r2SCAN+rVV10 predicts that Ba2YSe3 (space group C2/m, No. 12) (at 600 K) has a percentage ratio of third-order to harmonic forces under classical thermal sampling of 26, a four-phonon percentage of the total scattering rate of heat-carrying phonons of 12 and a 100 × κ_C/(κ_P + κ_C) of 7. r²SCAN predicts that Mg2SiO4 (space group Fd-3m) (at 600 K) has a frequency ω at which the normalized cumulative κ_L reaches 50% of 148 1/cm and a frequency ω at which the normalized cumulative κ_L reaches 90% of 353 1/cm. r2SCAN + SOC predicts that conduction-band electrons in Ge3TeSe2 (space group P3m1, No. 156) (remark: The undoped crystal's own electrons and holes change the coefficient by 10 μV/K or more up to 10¹⁸ per cm³ at 600 K and up to 10¹⁹ at 900 K, and the second set's often at heavier doping and lower temperature too. Those values hang on the gap, and on giving electrons and holes the same relaxation time. r2SCAN usually makes a gap too narrow. HSE06 gives these bands a gap of 0.55 eV) has a Seebeck coefficient at room temperature and a carrier concentration of 1e+18 cm⁻³ of -432 uV/K, a Seebeck coefficient at room temperature and a carrier concentration of 1e+19 cm⁻³ of -240 uV/K, a Seebeck coefficient at room temperature and a carrier concentration of 1e+20 cm⁻³ of -86 uV/K and a Seebeck coefficient at room temperature and a carrier concentration of 1e+21 cm⁻³ of -45 uV/K. r²SCAN predicts that HgZnS2 (space group P-4m2, No. 115) has a highest electromechanical coupling k² in the thickness-shear mode of 8.4 %, a maximum effective transverse piezoelectric coefficient e_31,f of 0.69 C m⁻² and a (e_31,f²/ε)_max of 3.4 GPa. r²SCAN predicts that KBi(SO4)Cl2 (space group P2_12_12_1, No. 19) has a strongest IR peak position of 1042 1/cm, an intensity of the strongest IR band of 1006 km/mol, a total infrared intensity of 4618 km/mol and a frequency of the highest polar LO mode of 1188 1/cm. r2SCAN+rVV10 gives Sb4Se3 (space group R-3m, No. 166) an average vibrational frequency of the antimony atoms of 98 1/cm and an average vibrational frequency of the selenium atoms of 111 1/cm. r2SCAN+U and HSE06 predicts that V2SiO4 (space group Pnma) has a frequency of the highest polar LO mode of 1042 1/cm. r2SCAN + SOC gives AgAuTe (space group C2/m, No. 12) (remark: The undoped crystal's own electrons and holes change the coefficient by 10 μV/K or more up to 10²¹ per cm³ at 300 K, up to 10²¹ at 600 K and up to 10²¹ at 900 K, and the second set's often at heavier doping and lower temperature too. Those values hang on the overlap, and on giving electrons and holes the same relaxation time. r2SCAN can close a real gap. HSE06 gives these bands no gap) an intrinsic Seebeck coefficient at room temperature with DOS scattering of -15 uV/K, an intrinsic Seebeck coefficient at 600 K with DOS scattering of -27 uV/K and an intrinsic Seebeck coefficient at 900 K with DOS scattering of -38 uV/K. r²SCAN predicts that ScAl3N4 (space group Cm, No. 8) has an rms vibrational amplitude of scandium along a single axis at T = 298 K of 0.061 angstrom, an rms vibrational amplitude of aluminum along a single axis at T = 298 K of 0.060 angstrom and an rms vibrational amplitude of nitrogen along a single axis at T = 298 K of 0.064 angstrom. r²SCAN gives CdZnS2 (space group I-42d, No. 122) a highest electromechanical coupling k² in the thickness-shear mode of 2.0 %, a maximum effective transverse piezoelectric coefficient e_31,f of 0.25 C m⁻² and a (e_31,f²/ε)_max of 0.79 GPa. Experimentally, GeO2 (P42/mnm) has an electronic permittivity of 4.1 (in the basal plane). Experimentally, GeO2 (amorphous) has a refractive index of 1.6176 (at 486 nm). Experimentally, GeO2 (hexagonal, P3121) has a size of the birefringence of 0.04. HSE gives α-PbO2-type GeO2 (space group Pbcn) a high-frequency relative permittivity of 3.95, a refractive index of 1.99, an optical birefringence of 0.047, a reflectivity below the band gap of 0.109 and an electronic part of the polarisability (α_el) of 3.24 Å³ per formula unit. r2SCAN+U and HSE06 gives YBiNi2O6 (space group R3, No. 146) a second-order elastic constant C15 of -5.6 GPa. HSE06 + SOC predicts that W3MoS8 (space group P-6m2, No. 187) has an undoped electrical conductivity over relaxation time at 600 K of 1.5e-05 ×10¹⁸ per Ω m s and an undoped electrical conductivity over relaxation time at 900 K of 0.0018 ×10¹⁸ per Ω m s. r²SCAN predicts that margarosanite (Ca2PbSi3O9) has an rms vibrational amplitude of calcium along a single axis at T = 298 K of 0.090 angstrom, an rms vibrational amplitude of lead along a single axis at T = 298 K of 0.097 angstrom, an rms vibrational amplitude of silicon along a single axis at T = 298 K of 0.075 angstrom and an rms vibrational amplitude of oxygen along a single axis at T = 298 K of 0.093 angstrom. HSE06 + SOC predicts that conduction-band electrons in AlSe (space group P6_3/mmc, No. 194) has a Seebeck coefficient at 600 K and a carrier concentration of 1e+18 cm⁻³ of -607 uV/K, a Seebeck coefficient at 600 K and a carrier concentration of 1e+19 cm⁻³ of -409 uV/K, a Seebeck coefficient at 600 K and a carrier concentration of 1e+20 cm⁻³ of -220 uV/K and a Seebeck coefficient at 600 K and a carrier concentration of 1e+21 cm⁻³ of -74 uV/K. r²SCAN predicts that Ag3BiS3 (space group R3c, No. 161) has a volume per atom of 22.8 Å3/atom. r²SCAN predicts that Mg6ZrO8 (space group Fm-3m) (remark: without LO-TO splitting) has a highest optical phonon frequency at Γ of 689 1/cm. HSE06 + SOC predicts that conduction-band electrons in CdSnGeAsP (space group P1, No. 1) has a Seebeck coefficient at 900 K and a carrier concentration of 1e+18 cm⁻³ of -51 uV/K, a Seebeck coefficient at 900 K and a carrier concentration of 1e+19 cm⁻³ of -75 uV/K, a Seebeck coefficient at 900 K and a carrier concentration of 1e+20 cm⁻³ of -165 uV/K and a Seebeck coefficient at 900 K and a carrier concentration of 1e+21 cm⁻³ of -83 uV/K. r2SCAN + SOC gives conduction-band electrons in pyrochlore In2Si2O7 a Seebeck coefficient at 600 K and a carrier concentration of 1e+18 cm⁻³ of -433 uV/K, a Seebeck coefficient at 600 K and a carrier concentration of 1e+19 cm⁻³ of -240 uV/K and a Seebeck coefficient at 600 K and a carrier concentration of 1e+20 cm⁻³ of -85 uV/K. r²SCAN gives BaPr2ZnS5 (space group I4/mcm, No. 140) a heat of formation of -2.09 eV/atom. HSE gives electrons in Cs2NaSmCl6 (space group Fm-3m) a Seebeck coefficient at 900 K and a carrier concentration of 1e+18 cm⁻³ of -790 uV/K, a Seebeck coefficient at 900 K and a carrier concentration of 1e+19 cm⁻³ of -592 uV/K, a Seebeck coefficient at 900 K and a carrier concentration of 1e+20 cm⁻³ of -394 uV/K and a Seebeck coefficient at 900 K and a carrier concentration of 1e+21 cm⁻³ of -200 uV/K. r2SCAN+rVV10 gives CuAlGeTe4 (space group I-4, No. 82) an rms vibrational amplitude of copper along a single axis at T = 298 K of 0.129 angstrom, an rms vibrational amplitude of aluminum along a single axis at T = 298 K of 0.115 angstrom, an rms vibrational amplitude of germanium along a single axis at T = 298 K of 0.106 angstrom and an rms vibrational amplitude of tellurium along a single axis at T = 298 K of 0.110 angstrom. r²SCAN predicts that Y(CO3)F (space group P-62m) has a powder d_eff of 0.40 pm/V, a d_max for E(2ω) ∥ E(ω) of 0.58 pm/V and a Miller's delta of 0.045 pm/V. r²SCAN gives Dy3NiGaSe7 (space group P6_3, No. 173) (at 300 K) a lattice thermal conductivity of 1.0 W m⁻¹ K⁻¹, a lattice thermal conductivity κ_pure of isotopically pure material of 1.0 W m⁻¹ K⁻¹, a lattice thermal conductivity at a grain size of 100 nm of 0.77 W m⁻¹ K⁻¹, a lattice component of thermal diffusivity of 0.58 mm²/s, a volumetric heat capacity at constant volume of 1.72 MJ/(m³ K) and a heat-capacity-weighted anharmonic phonon linewidth as a percentage of frequency of 2.2.